1. hexagonal Sc₄C₂SSe (#187), (112̄0) slab, d_slab = 6.9 Å: HSE06 (remark: doubtful: it includes the strain energy of another functional's geometry) γ_surf 1.54 J/m2
2. Sr2FeNbO6 (P21/c), neutral Sr-on-Nb antisite, 40-atom cell: HSE06 (remark: not the ground state; doubtful) maximum local spin moment 4.138 μ_B
3. WPt5Cu4 (P4/mmm): EAM (force field) frequency of the lowest Γ-point optical mode (negative values denote imaginary frequencies) 37.24 cm^-1
4. orthorhombic BaRbBr₃ (#59), (100) slab, d_slab = 12.2 Å: PBEsol γ_surf 0.22 J/m2
5. trigonal Bi₃Te₂S (#164), Br replacing Te (6-fold site), 1 of 12 replaced: HSE06+D3(BJ) calculated E_LUMO − E_HOMO 0.000 eV
6. tetragonal AlZn₃Pt₄Sr₂ (#115): HISS electronic DOS in a window of about ±0.4 eV centered on the Fermi energy 0.277 states/eV per atom
7. Ca2PdIn (P4/mmm), (110) surface, 5.0 Å film: HSE06 calculated energy band gap 0.00 eV
8. orthorhombic Ti₃GeN (#63), neutral Ge-on-Ti antisite (15-fold site), 30-atom supercell, referenced to the pure elements: r2SCAN energy of formation 4.04 eV
9. tetragonal Ir₂TaZr (#123), (110) slab, d_slab = 6.3 Å: r2SCAN electronic DOS in a window of about ±0.2 eV centered on the Fermi energy 0.864 states/eV per atom
10. monoclinic Pd₄Sr₃BaTe₄ (#5): HSE06 average distance from Ba to its 12 nearest neighbors 3.507 Å, average distance from Sr to its 12 nearest neighbors 3.492 Å
11. monoclinic In₅Ni₆Mg (#12), (100) slab, d_slab = 6.5 Å: r2SCAN+rVV10 calculated energy band gap 0.00 eV
12. hexagonal Al₃PdRh₂Zr₃ (#189): MACE-MPA-0 (machine-learned potential) elastic modulus C44 76.03 GPa, Poisson's ratio (Voigt–Reuss–Hill average) 0.382, polycrystalline P-wave velocity 5.262 km s⁻¹, polycrystalline transverse sound velocity 2.301 km s⁻¹, elastic Debye temperature θD 298.6 K
13. rhombohedral GaZn₃Y₃La (#160): r2SCAN electronic DOS in a window of about ±0.4 eV centered on the Fermi energy 0.765 states/eV per atom, GH 33.27 GPa, VRH Young's modulus 84.37 GPa, alloy formation enthalpy from the R3̄m parent compounds La₄Zn₃Ga and Y₄Zn₃Ga 22.71 meV/atom, Poisson's ratio (Voigt–Reuss–Hill average) 0.268, polycrystalline P-wave velocity 4.223 km s⁻¹
14. Ga2Sn2Bi (I4/mmm): MACE-MPA-0 (machine-learned potential) atomic volume 26.1 Å3/atom
15. rhombohedral InAg₂Au₂ (#160), neutral missing Au atom (next to 9 Au and 3 In), 35-atom supercell, referenced to the pure elements: r2SCAN energy of formation 0.26 eV
16. tetragonal PtZr₂Ge₂ (#127), (100) slab, d_slab = 13.1 Å: HISS electron work function 3.45 eV
17. trigonal SnIn₂SiO₆ (#157): AM05 mh* (harmonic average over directions) 0.992 m_e
18. tetragonal In₂GeSTe₂ (#107), (100) slab, d_slab = 8.4 Å: MS0 conduction band minimum below the vacuum level 4.38 eV
19. tetragonal CuMo (#123), (110) slab, d_slab = 9.1 Å: r2SCAN nearest-neighbor distance averaged over all atoms 2.508 Å, slab thickness d between the centres of the outermost atoms 7.087 Å, shortest interatomic distance d_min 2.467 Å
20. andalusite (Al₂SiO₅), Pb replacing Al (5-fold site), 1 of 8 replaced: r2SCAN (remark: doubtful: two programs disagree under PBEsol) substitution energy E_sub 8.52 eV
21. orthorhombic silver gallium sulfide, (010) slab, d_slab = 4.0 Å: LDA calculated energy band gap 2.29 eV; vs measured: AgGaS2 (Pna21): band gap 2.7 eV (nanostructure, 295 K, optical absorption)
22. trigonal PtLaMg (#157), neutral C at an interstitial site, 27-atom supercell, referenced to the pure elements: r2SCAN energy of formation 1.10 eV
23. tetragonal Pd₂La₂PAsO₂ (#99): r2SCAN electronic DOS in a window of about ±0.4 eV centered on the Fermi energy 0.381 states/eV per atom
24. hexagonal SnAlMn₄C₂ (#187): r2SCAN (remark: not the ground state; doubtful) formation energy -0.07 eV per atom
25. tetragonal Ga₂AgPt₃ (#123): TASK calculated energy band gap 0.00 eV
26. rhombohedral Co₃FeNbZr (#160): PBEsol (remark: doubtful) maximum local spin moment 1.633 μ_B
27. MnAsSe₄, isolated sheet: HSE06 maximum local spin moment 3.368 μ_B
28. orthorhombic IrZn₇Cr (#44): r2SCAN atomic volume 14.0 Å3/atom
29. trigonal Al₂NdGe₂ (#164), (112̄0) slab, d_slab = 4.2 Å: PBEsol nearest-neighbor distance averaged over all atoms 2.627 Å, slab thickness d between the centres of the outermost atoms 2.529 Å, shortest interatomic distance d_min 2.534 Å
30. tetragonal Ga₄Ti₂Dy (#139): EV93 calculated energy band gap 0.00 eV
31. YbCuSb2, (100) film, about 13 Å thick, with Lu for the outermost Yb: MS-B86bl electron work function 4.03 eV
32. LaFeAl4 (Pmma), (001) surface, 13.8 Å film: r2SCAN electron work function 3.00 eV